Simulation summary

crystal; symmetry; system; functional; remark; result; experimental value
wurtzite BeO; P63mc; +0.8% biaxial strain in the (10-10) plane; GW (G0W0 from LDA); -; theoretical E_gap 10.48 eV; unstrained BeO (wurtzite, P63mc): band gap 10.6 eV
inverse Heusler Mn2NiSi; F-43m; -; DFT-r2SCAN; not the ground state; "DOS near E_F (about ±0.2 eV) 1.510 states/eV per atom; mean Fermi velocity ⟨v_F⟩ 1.872 10⁵ m/s; spin polarisation near the Fermi level -71.19 %; maximum local spin moment 3.500 μ_B"; -
TaWC2; R-3m; biaxial ε_∥ = -3%, (10-10) plane; DFT-PBE; -; "DOS near E_F (about ±0.2 eV) 0.387 states/eV per atom; mean Fermi velocity ⟨v_F⟩ 7.121 10⁵ m/s; ΔE vs. the undeformed cell 41.29 meV per atom; ⟨σ_∥⟩ (tension positive) -20.64 GPa"; -
Ga2AlP3; I-4m2; -; MACE-MPA-0 (machine-learned potential); -; bulk modulus K 85 GPa; -
Cs2AgSbI6; P4/mmm; +1.2% biaxial strain in the (100) plane; DFT-PBEsol; -; ⟨σ_∥⟩ (tension positive) 0.404 GPa; -
In4N3As; Pmm2; -; r2SCAN+D3(BJ); doubtful: it includes the strain energy of another functional's geometry; formation energy from the elements -0.08 eV atom⁻¹; -
Na2H2OTe; Pm; -; DFT-PBEsol; -; theoretical E_gap 1.39 eV; -
LiH2OCl; Cmcm; biaxial ε_∥ = +1.5%, (100) plane; PET-OMat-S (machine-learned potential); -; minimum optical phonon frequency ω_min at the Γ point (imaginary modes negative) 60.32 cm-1; -
ordered HfSn0.5Si0.5O4; I-4m2; biaxial ε_∥ = +1.5%, (100) plane; MACE-MPA-0+D3(BJ) (machine-learned potential); -; "ΔE vs. the undeformed cell 6.270 meV per atom; ⟨σ_∥⟩ (tension positive) 5.224 GPa"; -
ordered PtGe0.5Si0.5; Pmn21; 10 GPa; DFT-PBE; -; theoretical E_gap 0.00 eV; -
zinc blende TiC; F-43m; -; DFT (LDA); -; theoretical direct band gap 0.303 eV; -
Mn2Co4GaSi; R-3m; -; MACE-MPA-0 (machine-learned potential); -; "elastic tensor component C44 86.70 GPa; ν_VRH 0.270; longitudinal wave speed c_L in a polycrystal 6.306 km/s; polycrystalline shear wave velocity 3.541 km/s; Debye temperature (elastic) 521.1 K"; -